Task: estimate the HSE06 result for TlBiS<sub>2</sub> (thallium bismuth sulfide) (R-3m).
Answer: volume 27.3 Å³/atom
Experiment gives TlBiS2 (R-3m) a volume of 26.59 Å³/atom (295 K, diffraction).

Q: What does PBE give for AlRe<sub>2</sub> (I4/mmm)?
A: The volume is 14.5 Å³/atom.

Task: estimate the PBE result for half-Heusler yttrium platinum antimonide.
Answer: volume 24.2 Å³/atom
When YPtSb (F-43m) is measured, the volume is 23.05 Å³/atom (diffraction).

Q: What does B3LYP give for InNbO<sub>4</sub> (indium niobate) (P2/c)?
A: The volume is 12.4 Å³/atom.
Experimentally, it has a volume of 11.96 Å³/atom (diffraction).

Task: estimate the AM05 result for eulytite (bismuth orthosilicate).
Answer: volume 14.6 Å³/atom
In the lab, it shows a volume of 14.28 Å³/atom (diffraction).

Task: estimate the optB86b-vdW result for Hg<sub>3</sub>Se<sub>2</sub>Br<sub>2</sub> (C2/m).
Answer: volume 29.2 Å³/atom
As measured, Hg3Se2Br2 (C2/m) has a volume of 28.79 Å³/atom (diffraction).

Q: What does BEEF-vdW give for Sn<sub>3</sub>Lu<sub>5</sub> (P6<sub>3</sub>/mcm)?
A: The volume is 26.8 Å³/atom.

Q: What does PBE give for Heusler SnMnNi<sub>2</sub> (Fm-3m)?
A: The volume is 13.9 Å³/atom.
When it is measured, the volume is 13.91 Å³/atom (diffraction).

Task: estimate the OFR2 result for LuPrSe<sub>3</sub> (Cmcm).
Answer: volume 25.6 Å³/atom
Experimentally, it has a volume of 25.67 Å³/atom (193 K, diffraction).

Task: estimate the rVV10 result for sulvanite-type copper niobium sulfide.
Answer: volume 21.0 Å³/atom
When it is measured, the volume is 20.80 Å³/atom (294 K, diffraction).

Q: What does optB88-vdW give for Rb<sub>2</sub>ZrF<sub>6</sub> (rubidium hexafluorozirconate) (P-3m1)?
A: The volume is 17.2 Å³/atom.
In the lab, it shows a volume of 17.60 Å³/atom (diffraction).

Task: estimate the LDA result for stibnite-type bismuth(III) sulfide.
Answer: volume 23.5 Å³/atom
When Bi2S3 (Pnma) is measured, the volume is 24.91 Å³/atom (diffraction).

Q: What does rVV10 give for C15 Zn<sub>2</sub>Hf (Fd-3m)?
A: The volume is 16.7 Å³/atom.
Measurements on it find a volume of 16.34 Å³/atom (diffraction).

Q: What does r2SCAN+D4 give for Cu<sub>2</sub>La (P6/mmm)?
A: The volume is 20.4 Å³/atom.
In the lab, Cu2La (P6/mmm) shows a volume of 20.81 Å³/atom (diffraction).

Task: estimate the AM05 result for CoLuC<sub>2</sub> (Amm2).
Answer: volume 11.1 Å³/atom

Q: What does rev-vdW-DF2 give for CeIr2 (Fd-3m)?
A: The volume is 18.2 Å³/atom.

Q: What does LDA give for InBr3 (C2/m)?
A: The volume is 29.1 Å³/atom.
Experiment gives InBr3 (C2/m) a volume of 30.33 Å³/atom (diffraction).

Q: What does optB88-vdW give for K3SmGa3B12S12I (P6322)?
A: The volume is 20.9 Å³/atom.
When K3SmGa3B12S12I (P6322) is measured, the volume is 21.05 Å³/atom (293 K, diffraction).

Q: What does PBEsol give for defect chalcopyrite mercury thiogallate?
A: The volume is 22.2 Å³/atom.
In the lab, it shows a volume of 22.21 Å³/atom (diffraction).

Q: What does PBE+D3 give for CsCl-type cesium bromide?
A: The volume is 39.9 Å³/atom.

Q: What does HSE06 give for BeSO<sub>4</sub> (beryllium sulfate) (I-4)?
A: The volume is 12.0 Å³/atom.
In the lab, it shows a volume of 11.59 Å³/atom (diffraction).

Q: What does MACE-MPA-0 (a learned potential that was trained on PBE), at its own relaxed structure and not DFT's give for FeSi-type cobalt monosilicide?
A: The volume is 10.7 Å³/atom.

Q: What does revPBE+D3 give for Co<sub>3</sub>YB<sub>2</sub> (P6/mmm)?
A: The volume is 10.5 Å³/atom.
As measured, it has a volume of 11.11 Å³/atom (diffraction).

Q: What does r2SCANh give for TiCu<sub>3</sub>LiS<sub>4</sub> (P-43m)?
A: The volume is 18.3 Å³/atom.